Computed values

DFT (PBE) gives Hf2TiGeSi4 in Pm, No. 6 a cell volume per atom of 17 Å³ per atom.
DFT (PBE) gives antifluorite Rb2S in Fm-3m, No. 225 (at 1.5 GPa) a cell volume per atom of 37 Å³ per atom. As measured, Rb2S (Fm-3m) at ambient pressure has a volume of 37.31 Å³/atom (diffraction).
r2SCAN meta-GGA predicts that HfGeSi4N8 in Pm has a cell volume per atom of 12 Å³ per atom.
r2SCAN meta-GGA predicts that Sr2TiNbO6 in P4/mmm, No. 123 (+3% biaxial strain parallel to (001)) (remark: without LO-TO splitting) has a highest optical phonon frequency at Γ of 642 1/cm.
r2SCAN meta-GGA gives CdZnSe2 in P-4m2, No. 115 (+1% biaxial strain parallel to (001)) a hole effective mass (harmonic mean over directions) of 0.259 m0, an E_strain of 0.575 meV/atom and an avg. in-plane stress (+ = tension) of 0.538 GPa.
r²SCAN+rVV10 predicts that Sr2MnRePb4 in I-4m2 has an electronic density of states near the Fermi level (within about 0.2 eV) of 0.671 states/eV per atom, a spin polarisation near the Fermi level of -32.37 % and a largest on-site spin moment of 3.900 μB.
DFT (PBEsol) predicts that SnGeO4 in R-3m has an enthalpy of formation of -1.4 eV atom⁻¹.
PET-OMat-S (machine-learned potential) predicts that CrIr3Si4 in R3 (remark: without LO-TO splitting) has a highest optical phonon frequency at Γ of 442 1/cm.
DFT (PBEsol) predicts that Cu2InAl3 in Fmm2, No. 42 ([001], [010] shear strain component = +0.75%) has a mean nearest-neighbour distance of 2.566 angstrom, a minimum first-shell coordination distance d_min of In of 2.682 angstrom and a maximum first-shell bond length around indium of 3.372 angstrom.
DFT (PBE) gives Mg2ZnPAs in P3m1, No. 156 a me* of 0.21 m0.
PBE+D3 predicts that willemite-II Si3N4 in I-43d, No. 220 has a cell volume per atom of 10 Å³ per atom. Experiment gives Si3N4 (P63/m) a volume of 10.39 Å³/atom (200 K, diffraction).
PET-OMAD-S+D3(BJ) (machine-learned potential) predicts that Ga2SeS in R3m, No. 160 has a Voigt–Reuss–Hill shear modulus of 26.68 GPa, a polycrystalline Young's modulus (Hill) of 65.64 GPa, a C11 of 115.2 GPa, a C12 of 27.45 GPa, a C13 of 13.07 GPa and a C33 of 54.99 GPa.
DFT (PBEsol) predicts that MnP-type NiSi in Pnma (at 5 GPa) has a lowest optical-branch frequency at the BZ center (negative for an imaginary mode) of 162.7 1/cm.
MS2 gives GeSi3C4 in Pmm2 (remark: doubtful: it includes the strain energy of another functional's geometry) an enthalpy of formation of 0.6 eV atom⁻¹.
HSE06@PBE predicts that an isolated sheet of Zn2PBr (+0.75% uniaxial strain along the shortest lattice vector) has a calculated VBM–CBM gap of 1.2 eV.
SevenNet-0 (machine-learned potential) predicts that Mg3As2 in Pn-3m, No. 224 has a cell volume per atom of 24 Å³ per atom. As measured, it has a volume of 22.70 Å³/atom (diffraction).
PET-OMat-S+D3(BJ) (machine-learned potential) predicts that Mg3HgSe4 in Pm, No. 6 has an incompressibility of 49 GPa.
rVV10 gives thortveitite-type Cd2As2O7 a me* of 0.27 m0.
SevenNet-0 (machine-learned potential) predicts that wurtzite ZnSe has a C44 of 19.77 GPa, a Poisson's ratio from the Hill-averaged bulk and shear moduli of 0.326, a vL (polycrystal) of 4.166 km s⁻¹, a polycrystalline transverse sound velocity of 2.116 km s⁻¹ and a Debye temperature from elastic constants of 245.9 K. In the lab, ZnSe (F-43m) shows a longitudinal speed of sound of 4.58 km/s and a transverse speed of sound of 2.46 km/s. In the lab, ZnSe (cubic, F-43m) shows a Debye temperature of 270 K (single crystal). In the lab, ZnSe (zinc blende, F-43m) shows a Poisson's ratio of 0.28.
HSE06 hybrid DFT gives Pb2ZrHfO6 in Cm (on the lattice of Pb2ZrTiO6) a calculated VBM–CBM gap of 3.8 eV.
DFT (PBE) predicts that Ba2TiFeO6 in P4/mmm, No. 123 has a magnetic moment per atom of 0.3 Bohr magnetons per atom.
SevenNet-l3i5 (machine-learned potential) gives Pb2SnTiO6 in R3m, No. 160 a lowest optical-branch frequency at the BZ center (negative for an imaginary mode) of -73.46 1/cm.
DFT (PBEsol) predicts that ZnSiN2 in R3m, No. 160 has an enthalpy of formation of -0.6 eV atom⁻¹.
r2SCAN meta-GGA gives an isolated sheet of InGa5Te6 a unit-cell parameter a of 4.132 angstrom, a lattice constant b of 23.83 angstrom, a mean nearest-neighbour distance of 2.583 angstrom, a thickness t measured between outermost atomic centres of 5.550 angstrom, a minimum first-shell coordination distance d_min of In of 2.592 angstrom and a maximum first-shell bond length around indium of 2.831 angstrom.